[PBEsol] HfNb3Se6 [R-3]: enthalpy of formation = -0.88 eV atom⁻¹
[HSE06] Zr3C2 [P-3m1]: enthalpy of formation = -0.87 eV atom⁻¹
[PBEsol] silver gallium aluminum oxide Ag₂GaAlO₄ [I-4]: enthalpy of formation = -1.52 eV atom⁻¹
[LDA] Ga₂In₃P₂Sb₃ [R3m]: enthalpy of formation = -0.10 eV atom⁻¹
[PBEsol] xenotime-type LuPO₄: enthalpy of formation = -3.10 eV atom⁻¹; vs measured: formation enthalpy -1956 kJ/mol (powder, 298.15 K, oxide-melt solution calorimetry)
[LDA] Al₂In₄PSb₅ [P3m1]: enthalpy of formation = -0.10 eV atom⁻¹
[HSE06] intermetallic ScCu₄Ga [F-43m]: enthalpy of formation = -0.29 eV atom⁻¹
[r2SCAN] MgIn2Se4 [I-4]: enthalpy of formation = -0.93 eV atom⁻¹